DFT results

Compound, Symmetry, System, observed, Theory, Remark, Result
Li3NbO4, I-43m, "Ge substituting for Nb, 1 in 4", -, DD-r2SCANH, -, calculated largest energy gap near the Fermi level 4.958 eV; calculated energy gap between occupied and unoccupied states 0.000 eV; net spin magnetization integrated over the cell 1 μ_B; maximum site-projected spin moment 0.263 μ_B
ZnCu2SiSSe3, #8, "gallium-on-zinc substitution, sublattice concentration 1/4", -, HSE06, -, calculated largest energy gap near the Fermi level 0.985 eV; calculated energy gap between occupied and unoccupied states 0.000 eV
CsGeBrI2, P1, -, -, r²SCAN, -, calculated largest energy gap near the Fermi level 0.938 eV; calculated energy gap between occupied and unoccupied states 0.938 eV
silica, #15, "iridium-on-silicon substitution (site 2 of 2), sublattice concentration 1/18", undoped SiO2 (amorphous): band gap 8.9 eV (approximate), HSE06, -, calculated largest energy gap near the Fermi level 2.463 eV; calculated energy gap between occupied and unoccupied states 2.463 eV; net spin magnetization integrated over the cell 1 μ_B; maximum site-projected spin moment 0.417 μ_B
Ga5P4Sb, Cm, "neutral Ga interstitial, 30-atom cell", -, TASK, -, calculated largest energy gap near the Fermi level 1.421 eV; calculated energy gap between occupied and unoccupied states 0.000 eV
Al2CdS3Se, #1, "neutral antisite cadmium on the aluminum sublattice (site 1 of 2), 35-atom supercell", -, HSE06, -, calculated largest energy gap near the Fermi level 3.022 eV; calculated energy gap between occupied and unoccupied states 0.115 eV; net spin magnetization integrated over the cell 1 μ_B; maximum site-projected spin moment 0.266 μ_B
Sb2S2Se, #12, -, "Sb2S2Se (alloy, Pnma): band gap 1.42 eV (film, optical transmission)", rev-vdW-DF2, -, calculated largest energy gap near the Fermi level 0.589 eV; calculated energy gap between occupied and unoccupied states 0.589 eV
Cd3AgPS6, #9, -, -, r2SCAN0, -, calculated largest energy gap near the Fermi level 3.530 eV; calculated energy gap between occupied and unoccupied states 3.530 eV
barium magnesium sulfide (BaMg2S3), #71, "tellurium-on-sulfur substitution (6-fold site), sublattice concentration 1/27", -, GW (G0W0 from r2SCAN), -, calculated largest energy gap near the Fermi level 3.279 eV; calculated energy gap between occupied and unoccupied states 3.279 eV
RbC2N2I3, Pmmn, -, -, HSE06, -, calculated largest energy gap near the Fermi level 4.040 eV; calculated energy gap between occupied and unoccupied states 4.040 eV
ordered Mg0.25Cd0.5Zn0.25O, #10, "neutral antisite cadmium on the zinc sublattice, 32-atom supercell", -, DD-RSH-CAM, -, calculated largest energy gap near the Fermi level 2.840 eV; calculated energy gap between occupied and unoccupied states 2.840 eV
tin zirconium bromide (SnZrBr6), #12, -, -, rVV10, -, calculated largest energy gap near the Fermi level 1.876 eV; calculated energy gap between occupied and unoccupied states 1.876 eV
Sn3HfS4Se4, #1, "bromine-on-sulfur substitution (site 1 of 3), sublattice concentration 1/12", -, rVV10, -, calculated largest energy gap near the Fermi level 0.203 eV; calculated energy gap between occupied and unoccupied states 0.000 eV
La2PoH4, #166, -, -, HSE06, -, calculated largest energy gap near the Fermi level 2.141 eV; calculated energy gap between occupied and unoccupied states 2.141 eV
rubidium calcium fluoride, #127, "strontium-on-rubidium substitution, sublattice concentration 1/6", undoped RbCaF3 (Pm-3m): band gap 10.9 eV, LDA, -, calculated largest energy gap near the Fermi level 6.412 eV; calculated energy gap between occupied and unoccupied states 0.000 eV
BeHg6Te7, R3, -, -, r2SCANh+SOC, "doubtful: the k-mesh, or the interpolation on it, may be too coarse", calculated largest energy gap near the Fermi level 0.348 eV; calculated energy gap between occupied and unoccupied states 0.348 eV
potassium tantalum niobium oxide (K3Ta2NbO9), #65, -, -, DD-RSH-CAM, -, calculated largest energy gap near the Fermi level 4.100 eV; calculated energy gap between occupied and unoccupied states 4.100 eV
Cd5Zn3Se2Te6, R3m, "neutral Cd vacancy (site 1 of 5), 48-atom cell", -, HSE06, "doubtful: the run may have ended in a false, metastable or unconverged electronic or spin state", calculated largest energy gap near the Fermi level 0.641 eV; calculated energy gap between occupied and unoccupied states 0.000 eV; net spin magnetization integrated over the cell 0.000 μ_B; maximum site-projected spin moment 0.045 μ_B
ordered Sc0.4In0.4Al0.2N, #166, "hafnium-on-scandium substitution, sublattice concentration 1/8", -, GGA-PBEsol, -, calculated largest energy gap near the Fermi level 1.307 eV; calculated energy gap between occupied and unoccupied states 0.000 eV
ordered GaP0.875As0.125, #42, "neutral antisite arsenic on the gallium sublattice (site 4 of 4), 32-atom supercell", -, HSEsol, -, calculated largest energy gap near the Fermi level 0.583 eV; calculated energy gap between occupied and unoccupied states 0.583 eV
strontium ruthenium oxide (SrRu2O6), #162, "rhenium-on-ruthenium substitution, sublattice concentration 1/6", "undoped SrRu2O6 (P-31m): band gap 0.4 eV (single crystal, 10 K, Ru L3 RIXS)", HSE06, -, calculated largest energy gap near the Fermi level 0.770 eV; calculated energy gap between occupied and unoccupied states 0.000 eV; net spin magnetization integrated over the cell 1 μ_B; maximum site-projected spin moment 1.729 μ_B
Sn3ZrS7Se, #156, -, -, DD-RSH-CAM, -, calculated largest energy gap near the Fermi level 1.597 eV; calculated energy gap between occupied and unoccupied states 1.597 eV
RuLaMgBaO6, #82, -, -, evGW0@r2SCAN, not the ground state, calculated largest energy gap near the Fermi level 2.355 eV; calculated energy gap between occupied and unoccupied states 2.355 eV
Cd2HgS3, Cc, "Zn substituting for Hg, 1 in 6", -, GGA-PBEsol, -, calculated largest energy gap near the Fermi level 0.580 eV; calculated energy gap between occupied and unoccupied states 0.580 eV